DFT results

MnNi12Ge2Si10 in Pmmm was studied in r2SCAN, where its total magnetic moment per atom equals 0.00 μ_B/atom.

ZnSbO₃Cl in #148 was studied in HSE06, where its calculated band gap equals 1.66 eV.

The (001) surface plane of Sr₂TiGeO₆ in #123 was studied in r2SCAN, where its surface formation energy equals 1.23 J/m2.

Within r2SCAN, Fe9GaGe2 in P63/mmc is found to have a ρ_calc of 8.11 g/cm3, a formation energy ΔEcp relative to the most competing phases of 36 meV atom⁻¹, an E_coh per atom of 4.44 eV atom⁻¹ and a density of states at the Fermi level of 0.50 per eV per atom.

The (0001) surface plane of TmNb₃MoS₈ in #194 was studied in RPBE, where its RPBE adsorption energy of O equals 0.29 eV, its energy of adsorption of CO (GGA-RPBE) equals -0.72 eV and its RPBE ΔΔE_ads (O − CO) equals 1.01 eV.

Hf₂C in #166 was studied in r2SCAN+D4, where its shear modulus μ equals 57 GPa and its modulus of elasticity in tension equals 151 GPa.

Within r2SCAN+rVV10, the (111) surface plane of K₃NaSn₂Se in #227 (remark: may be polar) is found to have a surface formation energy of 0.34 J/m2.

When BiFeO3 (R3c) is measured, the volume is 12.36 Å³/atom (296 K, diffraction). Within HSE06, BiFeO3 in Pcca is found to have a V/N of 14.4 Å³/atom.

Within r2SCAN, LiHfPd₂ in #139 is found to have a ρ_calc of 10.53 g/cm3, a formation energy ΔEcp relative to the most competing phases of 42 meV atom⁻¹, an E_coh per atom of 4.64 eV atom⁻¹ and a density of states at the Fermi level of 0.46 per eV per atom.

Measurements on GeSe (Pnma) find a density of 5.6 g/cm³. Within r2SCAN+D4, rhombohedral germanium(II) selenide is found to have a ρ_calc of 5.42 g/cm3.

The (20-1) surface of LiAl16Te8S16 in Cm was studied in r2SCAN, where its surface formation energy equals 0.46 J/m2.

Within the study of a molecule's splitting in DFT (r2SCAN, on a path from the gas that only a learned potential relaxed), the (01-14) surface of La6GaTe5 in P-3m1 (remark: on (01−14)) is found to have a r2SCAN H₂(g) dissociative chemisorption barrier of 0 eV.